* MgTiNi2Bi2 (No. 122), (110)-oriented surface, no spin: DFT-r2SCAN E_vac − E_VBM 4.12 eV
* ZnTeO3 (zinc tellurite) (No. 61), temperature: 300: Boltzmann equation in PET-OMat, on a structure that the potential relaxed and DFT didn't κ_C/(κ_P + κ_C) at 300 K (phonon BTE, ML potential) 36.54 %, fraction of the scattering of heat-carrying phonons arising from four-phonon (4ph) processes at 300 K in a Boltzmann transport calculation with a machine learning interatomic potential (MLIP) 15.9 %, MFP below which phonons contribute 50% of κ_lat at 300 K (ML potential, BTE) 7.5 nm, phonon thermal conductivity along a at 300 K from the BTE with MLIP force constants 0.76 W m⁻¹ K⁻¹, κ_L along b at 300 K (BTE, MLIP) 1.10 W m⁻¹ K⁻¹, lattice thermal conductivity κ_L in the c direction at 300 K from the phonon BTE with a machine learning interatomic potential 1.18 W m⁻¹ K⁻¹
* HgIn2SiAs4 (No. 121), temperature: 300, grain: 50: Boltzmann equation in PET-MAD, on a structure that the potential relaxed and DFT didn't mean LTC in 50 nm grains at 300 K from Boltzmann transport calculations using a machine-learned force field 2.06 W m⁻¹ K⁻¹
* Sc3SiB5 (No. 155): r²SCAN+rVV10 density 3.63 g/cm³, formation energy with respect to competing phases 38 meV atom⁻¹, cohesive energy E_c 6.26 eV per atom, total DOS at the Fermi energy 0.27 per eV per atom
* Hg3MoO4 (No. 15): r²SCAN+rVV10 average volume per atom 18.4 Å^3/atom
* CdZnGe2P4 (No. 82), temperature: 300: Boltzmann equation in r²SCAN+rVV10 mean phonon thermal conductivity κ_ph at 300 K calculated using r2SCAN with van der Waals corrections 20.2 W m⁻¹ K⁻¹, smallest eigenvalue of the κ_L tensor at 300 K (r2SCAN-BTE) 19.59 W m⁻¹ K⁻¹, ratio of maximum to minimum directional lattice thermal conductivity at 300 K from the Boltzmann transport equation with the r2SCAN functional 1.05, ⟨Γ/ω⟩ (phonon BTE, r2SCAN, 300 K) 0.63 %, coherence fraction κ_C/(κ_P + κ_C) at 300 K from r2SCAN BTE calculations 0.39 %
* LuCuZnAs2 (P3m1), temperature: 900, carriers: electrons, doping: 19: DFT-r2SCAN 1/τ_POP (electrons, pure crystal, 900 K) 111.4 per ps, electron deformation potential 2.3 eV, high-frequency dielectric constant used as input to AMSET 16.4, static dielectric constant ε_s (AMSET input) 26.8, effective POP energy 24 meV, longitudinal modulus C_L as entered in AMSET 144 GPa
* Sr2CuO2Cl (No. 166): HSE06+D3 average volume per atom 20.5 Å^3/atom [experiment: Sr2CuO2Cl (P3121): volume 21.34 Å³/atom (diffraction)]
* YMnCo4 (No. 187), (21-31)-oriented surface: DFT-r2SCAN surface energy γ 2.06 J/m²
* MgTi(BO3)2 (R-3), temperature: 300: r²SCAN+U largest eigenvalue of κ_lat (r2SCAN+U, phonon BTE, T = 300 K) 15.37 W m⁻¹ K⁻¹, orientation-averaged κ_ph at 300 K with all elements monoisotopic (Boltzmann transport, r2SCAN with a Hubbard U correction) 14.01 W m⁻¹ K⁻¹, Γ_4ph/Γ_total of heat-carrying phonons at 300 K (r2SCAN+U, BTE) 4.7 %, MFP above which phonons contribute half of κ_L at 300 K from the Boltzmann transport equation with r²SCAN+U 25.6 nm, lattice thermal conductivity along the a axis at 300 K from the Boltzmann transport equation with r2SCAN+U 15.37 W m⁻¹ K⁻¹, r2SCAN+U phonon thermal conductivity in the b direction at 300 K from the Boltzmann transport equation 15.37 W m⁻¹ K⁻¹
* NdTiTaO6 (Pc): r²SCANh (remark: 4f levels left out) calculated E_g^dir 4.93 eV, calculated E_g (with SOC) 4.89 eV
* B2 MgAg (Pm-3m): DFT-r2SCAN average volume per atom 18.0 Å^3/atom [experiment: volume 16.85 Å³/atom (diffraction)]